Computed values

- Hf2SnGeTe6 [Cm, no. 8], gap: G0W0, wavelength: 1064, thickness: 500: r2SCAN+rVV10 with independent particles and G0W0's gap, at long wavelengths n(0) (IPA) 3.61, Δn(ω→0) in the IPA 0.400
- BiOI [C2/m, no. 12], gap: HSE06, wavelength: 589, thickness: 500: r2SCAN+D4 with independent particles and HSE06's gap, at long wavelengths n(0) (IPA) 2.51, Δn(ω→0) in the IPA 0.571
- RbBe2F5 [C2, no. 5], gap: HSE06, wavelength: 589, thickness: 500: r2SCAN with independent particles and HSE06's gap, at long wavelengths n(0) (IPA) 1.33, Δn(ω→0) in the IPA 0.005 [observed: RbBe2F5 (phase not stated): refractive index 1.332 (mean index)]
- cubic perovskite CsCaF3, gap: G0W0, wavelength: 157, thickness: 500: r2SCAN with independent particles and G0W0's gap, at long wavelengths n(0) (IPA) 1.46, Δn(ω→0) in the IPA 0.000
- K6BaS4 [P4_2/nmc, no. 137], gap: HSE06, wavelength: 589, thickness: 500: r2SCAN with independent particles and HSE06's gap, at long wavelengths n(0) (IPA) 1.77, Δn(ω→0) in the IPA 0.019
- Ba2SbO4 [C2/m, no. 12], gap: HSE06, wavelength: 589, thickness: 500: r2SCAN with independent particles and HSE06's gap, at long wavelengths n(0) (IPA) 2.19, Δn(ω→0) in the IPA 0.112
- Cu2HgI4 [I-4, no. 82], gap: HSE06, wavelength: 589, thickness: 500: r2SCAN+D4 with independent particles and HSE06's gap, at long wavelengths n(0) (IPA) 2.42, Δn(ω→0) in the IPA 0.041 [observed: Cu2HgI4 (I-42m): refractive index 2.168 (film, at 1064 nm)]
- CrCl2 [P4_2/mnm, no. 136], gap: HSE06, wavelength: 589, thickness: 500: r2SCAN+rVV10 with independent particles and HSE06's gap, at long wavelengths n(0) (IPA) 1.90, Δn(ω→0) in the IPA 0.032
- GeS2 [Pbam], gap: HSE06, wavelength: 589, thickness: 500: r2SCAN with independent particles and HSE06's gap, at long wavelengths n(0) (IPA) 2.30, Δn(ω→0) in the IPA 0.074 [observed: GeS2 (amorphous): refractive index 2.2 (at 589 nm)]
- PbTiO3 [R3m, no. 160], gap: HSE06, wavelength: 589, thickness: 500: r2SCAN+rVV10 with independent particles and HSE06's gap, at long wavelengths n(0) (IPA) 2.50, Δn(ω→0) in the IPA 0.103 [observed: PbTiO3 (P4mm): refractive index 2.668 (ceramic, at 633 nm, 300 K, ellipsometry)]
- Zn3Al4Zr3N10 [R3m, no. 160], gap: HSE06, wavelength: 589, thickness: 500: r2SCAN with independent particles and HSE06's gap, at long wavelengths n(0) (IPA) 2.45, Δn(ω→0) in the IPA 0.078
- BaYAuTe3 [Cmcm, no. 63], gap: HSE06, wavelength: 589, thickness: 500: r2SCAN with independent particles and HSE06's gap, at long wavelengths n(0) (IPA) 2.93, Δn(ω→0) in the IPA 0.099